First-principles data

crystal & space group & functional & remark & ΔE$_f$ [eV atom⁻¹] & experimental value \\
\hline
SrCd5O6 & C2/m & WC & doubtful: it includes the strain energy of another functional's geometry & -1.35 & - \\
NbReMo$_2$Se$_8$ & Pmm2 & r²SCAN+D3(BJ) & - & -0.68 & - \\
In4AlPSb4 & R3m & r2SCAN meta-GGA & - & -0.24 & - \\
WC-type ZrSe & - & AM05 & - & -1.45 & - \\
Cu2In2Sn & P-3m1 & DFT (PBEsol) & - & 0.07 & - \\
gallium(III) antimonide & P4$_2$/mnm & vdW-DF-C09 & - & -0.02 & GaSb (zincblende, F-43m): formation enthalpy -43.9 kJ/mol (300 K) \\
In$_2$GaBSb$_3$P & Pmm2 & PET-OMAD-S (machine-learned potential) & - & 0.09 & - \\
InGa6P7 & Imm2 & MACE-MPA-0 (machine-learned potential) & - & -0.39 & - \\
TiWIr6 & P4/mmm & mBEEF & - & -0.62 & - \\
Sr2ScNbO6 & C2/m & BEEF-vdW & - & -3.23 & - \\
Li2CdF6 & Fm-3m & PET-MAD-S 1.6 (machine-learned potential) & - & -1.80 & - \\
Cd$_3$Mg$_3$Se$_5$Te & P3m1 & r2SCAN meta-GGA & - & -1.04 & - \\
ordered CsPbCl$_{2.5}$Br$_{0.5}$ & Amm2 & DFT (PBEsol) & - & -1.54 & - \\
MgIn$_2$ & Cmmm & PET-OMAD-S (machine-learned potential) & - & -0.05 & - \\
Ca3Pd6SnPb2 & Immm & DFT-LDA & doubtful: it includes the strain energy of another functional's geometry & -0.64 & - \\
RbH$_2$PO$_3$S & Cm & MS0 & - & -1.62 & - \\
aluminium tetraoxycarbide & Cmc2$_1$ & r²SCAN+rVV10 & - & -2.54 & formation enthalpy -2303 kJ/mol (powder, 298.15 K, vapour pressure measurements) \\
InGa$_5$BSb$_7$ & R3m & PET-OMat-S+D3(BJ) (machine-learned potential) & - & 0.08 & - \\
ordered Cs$_{1.25}$Rb$_{0.75}$Te & Pm & WC & doubtful: it includes the strain energy of another functional's geometry & -1.01 & - \\
dilithium sulfide & Pnma & r²SCAN+D3(BJ)-ATM & - & -1.52 & Li2S (Fm-3m): formation enthalpy -446 kJ/mol (298 K) \\
AgNiP & F$\bar{4}$3m & HSE06 hybrid DFT & doubtful: it includes the strain energy of another functional's geometry & 0.14 & - \\
Zr$_2$CoGe & P2$_1$/m & DFT (PBEsol) & - & -0.66 & - \\
Pt$_4$Zn$_3$Al & I4/mmm & optPBE-vdW & - & -0.67 & - \\
ordered In$_{0.5}$Ga$_{0.5}$BSb$_2$ & Amm2 & HSE06 hybrid DFT & doubtful: it includes the strain energy of another functional's geometry & 0.28 & - \\